Simulation summary

## TiNbZn2 (P4/mmm), +2% uniaxial strain along [100]
PET-MAD-S 1.6 (machine-learned potential) results
remark: without LO-TO splitting
highest-frequency Γ mode without LO–TO splitting: 289 cm⁻¹

## Ac₄Se₃STe₂ (Cm, No. 8), +1% [010] uniaxial strain, lateral dimensions fixed
DD-RSH-CAM results
calculated minimum direct band gap: 3.198 eV

## Ga₂AlB₂N₅ (Imm2, No. 44), P = 2 GPa
r²SCAN+rVV10 results
wavenumber of the lowest-lying optical phonon at the Brillouin zone centre (negative if imaginary): 157.5 cm⁻¹

## Y2C3N6 (C2/m), -1.2% biaxial strain in the (001) plane
LC-ωPBE results
calculated E_gap: 8.64 eV

## V₂MoPd (P4/mmm, No. 123)
HSE06 results
volume: 14.1 Å³/atom

## ZrPdAg (P4/nmm, No. 129)
PBEsol results
second-order elastic constant C33: 181.1 GPa
second-order elastic constant C44: 68.08 GPa
unscreened plasma energy averaged over polarisation directions: 4.012 eV
ωp (basal plane): 4.209 eV
ωp ∥ c: 3.585 eV
⟨ρλ⟩ (orientational average): 14.17 10⁻¹⁶ Ω m²

## γ-InSe (R3m)
LDA+SOC results
remark: doubtful: the gap is so narrow that the bands may be crossed or inverted
calculated minimum direct band gap: 0.140 eV
expt.: smallest direct gap 1.35 eV (rhombohedral)

## ordered Si₀.₅Ge₀.₅O₂ (Cc, No. 9), -0.8% equibiaxial strain in (001)
PET-OMat-S (machine-learned potential) results
volume: 16.0 Å³/atom

## Hg3STe2 (Cc)
r²SCAN+D3(BJ)-ATM results
volume: 31.6 Å³/atom

## Sc₂O₃ (scandium oxide) (P6₃/mmc, No. 194), in the In₂O₃ lattice
BLYP results
wavenumber of the lowest-lying optical phonon at the Brillouin zone centre (negative if imaginary): -126.9 cm⁻¹

## ScZr5 (P-62m)
PBEsol results
second-order elastic constant C33: 165.5 GPa
second-order elastic constant C44: 36.88 GPa
Poisson's ratio (Hill): 0.293
isotropic aggregate VP: 4.946 km s⁻¹
polycrystalline shear wave velocity: 2.675 km s⁻¹
Debye temperature from elastic constants: 314.8 K

## ordered CdS₀.₆Se₀.₄ (I-4m2, No. 119), +1% [001] uniaxial strain
r²SCAN results
volume: 26.8 Å³/atom

## ZrVBr₆ (P-31m, No. 162), P = 3 GPa
r²SCAN+D3(BJ) results
cell length a: 6.271 Å
lattice parameter c: 6.189 Å
mass density: 4.896 g/cc
average distance from each atom to its closest neighbor: 2.583 Å
minimum first-shell distance around Zr: 2.616 Å
largest Zr–ligand distance in the first coordination shell: 2.616 Å

## CuIn (P63/mmc)
LDA results
volume: 17.5 Å³/atom

## ScIn2GaN4 (R3m)
DD-RSH-CAM results
calculated minimum direct band gap: 2.430 eV

## Hf₂SnS₂Se₄ (P3m1, No. 156)
PET-OMAD-S+D3(BJ) (machine-learned potential) results
formation energy per atom: -1.09 eV/atom

## rock-salt zirconium carbide (Fm-3m, No. 225), +1% [111] uniaxial strain
CHGNet 0.3.0 (machine-learned potential) results
volume: 13.2 Å³/atom
expt.: unstrained ZrC (Fm-3m): volume 12.98 Å³/atom (298 K, diffraction)

## Zn4NiAu (P4/mmm), on the lattice of Pt4NiAu
PBEsol+SOC results
DOS within ~0.2 eV of EF: 0.380 states/eV per atom

## In₂Al₂PAs₃ (P-4m2, No. 115)
PBEsol results
isotropic shear modulus μ (Hill approximation): 34.07 GPa
Young's modulus (Voigt–Reuss–Hill average): 87.31 GPa
second-order elastic constant C11: 119.6 GPa
second-order elastic constant C12: 29.32 GPa
second-order elastic constant C13: 51.46 GPa

## CsKPt3Se4 (Fmm2)
r²SCAN results
formation energy per atom: -0.80 eV/atom

## In₄NPAs₂ (P3m1, No. 156), -1.5% equibiaxial strain in (10-10)
SevenNet-0 (machine-learned potential) results
volume: 24.7 Å³/atom

## cubic potassium hexahydridosilicate
PBEsol results
isotropic shear modulus μ (Hill approximation): 12.57 GPa
Young's modulus (Voigt–Reuss–Hill average): 31.39 GPa
second-order elastic constant C11: 36.38 GPa
second-order elastic constant C12: 13.01 GPa
second-order elastic constant C44: 13.20 GPa

## ScAlN2 (I41/amd), +0.75% biaxial strain in the (001) plane
r²SCAN results
volume: 10.1 Å³/atom

## Al₄NPAs₂ (P-42m, No. 111), +2% equibiaxial strain in (001)
GFN1-xTB (tight binding) results
remark: without LO-TO splitting
highest-frequency Γ mode without LO–TO splitting: 388 cm⁻¹